* rhombohedral scandium indium aluminum nitride (Sc₂InAlN₄) (R3̄m): r2SCAN meta-GGA volume 10.9 Å^3/atom
* Ni2CuIn3 (Cmmm): DFT (PBE) volume 18.1 Å^3/atom
* 2H-BaMnO₃ (P6₃/mmc): PET-OMat-S (machine-learned potential) volume 14.4 Å^3/atom; vs experimental value: volume = 13.54 Å³/atom (diffraction)
* cubic cesium rubidium hydride (Cs₃RbH₄) (Pm3̄m): DFT (PBEsol) volume 29.7 Å^3/atom
* α-LiAlO₂: DFT (PBEsol) volume 8.0 Å^3/atom; vs experimental value: LiAlO2 (P41212): volume = 10.52 Å³/atom (diffraction)
* rhombohedral titanium bismuth ruthenium oxide (TiBiRu₂O₆) (R3): DFT (PBEsol) volume 11.5 Å^3/atom
* trigonal AlBNSb (P3m1): DFT (PBEsol) volume 14.4 Å^3/atom
* 2H-SiC (P6₃mc): r2SCAN meta-GGA volume 10.3 Å^3/atom; vs experimental value: volume = 10.34 Å³/atom (diffraction)
* wurtzite InSb (P6₃mc): r2SCAN meta-GGA volume 35.2 Å^3/atom; vs experimental value: InSb (F-43m): volume = 33.98 Å³/atom (diffraction)
* wurtz-stannite Li₂CdGeS₄: DFT (PBEsol) volume 20.9 Å^3/atom; vs experimental value: volume = 21.10 Å³/atom (296 K, diffraction)
* MnNi2Ge2 (Cmcm): DFT (PBE) volume 14.2 Å^3/atom
* cubic CsKB₆H₆ (F4̄3m): SCAN volume 14.1 Å^3/atom
* In4As2PSb (P-42m): r2SCAN meta-GGA volume 29.4 Å^3/atom
* baddeleyite-type TaNO: PET-OMat-S (machine-learned potential) volume 10.9 Å^3/atom; vs experimental value: volume = 10.66 Å³/atom (diffraction)
* tetragonal neodymium rhodium silicide (NdRh₂Si₂) (I4/mmm): DFT (PBEsol) volume 16.6 Å^3/atom; vs experimental value: volume = 16.74 Å³/atom (diffraction)
* Cd2SnO4 (Pbam): DFT (PBE) volume 13.3 Å^3/atom; vs experimental value: volume = 12.51 Å³/atom (diffraction)
* orthorhombic CuSbS₂ (Pnma): DFT (PBEsol) volume 20.0 Å^3/atom; vs experimental value: volume = 20.70 Å³/atom (diffraction)
* hexagonal Cr₂SbTe (P6̄m2): DFT (PBEsol) volume 19.9 Å^3/atom
* tetragonal cadmium aluminum gallium telluride (CdAlGaTe₄) (I4̄): DFT-LDA volume 30.9 Å^3/atom
* monoclinic niobium tantalum selenide (NbTa₃Se₈) (C2/m): r2SCAN meta-GGA volume 22.4 Å^3/atom
* NbWC2 (P4/mmm): RPBE volume 11.0 Å^3/atom
* cubic aluminum gallium nitride (Al₃GaN₄) (P4̄3m): DFT (PBE) volume 10.9 Å^3/atom
* HfZrTi2O8 (C222): DFT (PBEsol) volume 12.7 Å^3/atom
* CuPt-ordered InGaSb2 (R3m): MACE-MPA-0 (machine-learned potential) volume 33.0 Å^3/atom
* WC-type TaC: LAK volume 11.8 Å^3/atom; vs experimental value: TaC (Fm-3m): volume = 11.04 Å³/atom (diffraction)
* pyrite-type PtP2 (Pa-3): r2SCAN meta-GGA volume 15.6 Å^3/atom; vs experimental value: volume = 15.40 Å³/atom (diffraction)
* bcc Ta: DFT (PBEsol) volume 17.7 Å^3/atom; vs experimental value: volume = 18.01 Å³/atom (diffraction)
* Ge2Bi3SbTe8 (Pm): rev-vdW-DF2 volume 32.2 Å^3/atom
* tetragonal Th₂Ag intermetallic (I4/mcm): r2SCAN meta-GGA volume 28.0 Å^3/atom; vs experimental value: volume = 28.06 Å³/atom (diffraction)
* orthorhombic AgBiOCl₂ (Cmcm): DFT-LDA volume 19.7 Å^3/atom
* orthorhombic ruthenium tantalum oxide (RuTaO₄) (Cmmm): DFT (PBE) volume 11.5 Å^3/atom
* tetragonal lithium magnesium arsenide (LiMgAs) (P4/nmm): DFT (PBEsol) volume 17.2 Å^3/atom